First-principles data

Rb$_{3}$KI$_{4}$Br$_{2}$Cl$_{2}$ (space group P1); HSE06; speed of sound (shear waves, polycrystal): 1.026 km/s; Debye temperature derived from elastic moduli: 96.76 K
barium tungstate (space group I4$_{1}$/amd); r²SCAN; speed of sound (shear waves, polycrystal): 1.559 km/s; Debye temperature derived from elastic moduli: 195.5 K
YMn2Zn intermetallic (space group R3m); PBEsol; speed of sound (shear waves, polycrystal): 2.711 km/s; Debye temperature derived from elastic moduli: 351.8 K
Y4Ti4SiGe3 (space group I4mm); MACE-MPA-0 (machine-learned potential); speed of sound (shear waves, polycrystal): 3.200 km/s; Debye temperature derived from elastic moduli: 384.2 K
ordered YSb$_{0.5}$As$_{0.5}$ (space group P4/mmm); PET-OMAD-S (machine-learned potential); speed of sound (shear waves, polycrystal): 2.627 km/s; Debye temperature derived from elastic moduli: 293.0 K
Bi$_{3}$Zr$_{4}$AsSe$_{4}$ (space group Cm); PET-OMAD-S (machine-learned potential); speed of sound (shear waves, polycrystal): 1.934 km/s; Debye temperature derived from elastic moduli: 226.5 K
Ti-Nb-Ni-Ga compound TiNbNi$_{8}$Ga$_{2}$ (space group P-1); PBEsol; speed of sound (shear waves, polycrystal): 2.796 km/s; Debye temperature derived from elastic moduli: 410.7 K
GaInCu$_{2}$Se$_{2}$S$_{2}$ (space group Fmm2); PET-OMat-S (machine-learned potential); speed of sound (shear waves, polycrystal): 2.297 km/s; Debye temperature derived from elastic moduli: 272.9 K
NbW3 (space group Immm); LDA; speed of sound (shear waves, polycrystal): 2.794 km/s; Debye temperature derived from elastic moduli: 371.3 K
cesium potassium thallium iodide (Cs$_{2}$KTl$_{3}$I$_{6}$) (space group Cm); MACE-MPA-0 (machine-learned potential); speed of sound (shear waves, polycrystal): 0.999 km/s; Debye temperature derived from elastic moduli: 89.79 K
Nb-Pd compound NbPd (space group Pmma); r²SCAN; speed of sound (shear waves, polycrystal): 1.913 km/s; Debye temperature derived from elastic moduli: 255.6 K
Sc-Mn-Fe-Au compound Sc$_{2}$MnFeAu$_{8}$ (space group I4/mmm); PET-OMat-S (machine-learned potential); speed of sound (shear waves, polycrystal): 1.583 km/s; Debye temperature derived from elastic moduli: 204.0 K
Ge5C3 (space group I-42m); GFN1-xTB (tight binding); speed of sound (shear waves, polycrystal): 3.647 km/s; Debye temperature derived from elastic moduli: 487.3 K
LiAg3Sr4As4 (space group I-42m); PBEsol; speed of sound (shear waves, polycrystal): 2.316 km/s; Debye temperature derived from elastic moduli: 267.5 K
InHg$_{2}$AgSeS$_{3}$ (space group Cm); PET-OMat-S (machine-learned potential); speed of sound (shear waves, polycrystal): 1.556 km/s; Debye temperature derived from elastic moduli: 173.6 K
Rh-Pt-Co-Al compound Rh$_{2}$PtCoAl$_{4}$ (space group R-3m); HSE06; speed of sound (shear waves, polycrystal): 3.376 km/s; Debye temperature derived from elastic moduli: 473.5 K
calcium iridium rhodium oxide (CaIrRhO$_{6}$) (space group P312); PBEsol; speed of sound (shear waves, polycrystal): 2.574 km/s; Debye temperature derived from elastic moduli: 369.4 K
Hg$_{6}$S$_{2}$TeSe$_{3}$ (space group P1); Stillinger-Weber (force field); speed of sound (shear waves, polycrystal): 1.552 km/s; Debye temperature derived from elastic moduli: 171.1 K
Mg2Cd2BeSe5 (space group Imm2); HSE06; speed of sound (shear waves, polycrystal): 2.140 km/s; Debye temperature derived from elastic moduli: 243.6 K
Au3AgNi2 (space group P4/mmm); PBEsol; speed of sound (shear waves, polycrystal): 1.493 km/s; Debye temperature derived from elastic moduli: 205.7 K
Hg2Mg2S3Se (space group Pmm2); PBEsol; speed of sound (shear waves, polycrystal): 1.739 km/s; Debye temperature derived from elastic moduli: 200.4 K
CuLi$_{4}$NCl$_{2}$ (space group Immm); PBEsol; speed of sound (shear waves, polycrystal): 3.096 km/s; Debye temperature derived from elastic moduli: 412.7 K
Ba$_{4}$SbAs$_{3}$O$_{14}$ (space group C2/m); PBEsol; speed of sound (shear waves, polycrystal): 3.486 km/s; Debye temperature derived from elastic moduli: 485.5 K
AgInSe2 (space group Pmn21); PBEsol; speed of sound (shear waves, polycrystal): 1.477 km/s; Debye temperature derived from elastic moduli: 164.6 K; vs experiment: AgInSe2 (chalcopyrite, I-42d): Debye temperature = 138 K (single crystal); AgInSe2 (tetragonal chalcopyrite, I-42d): transverse speed of sound = 1.515 km/s (ceramic, ultrasonic resonance interference)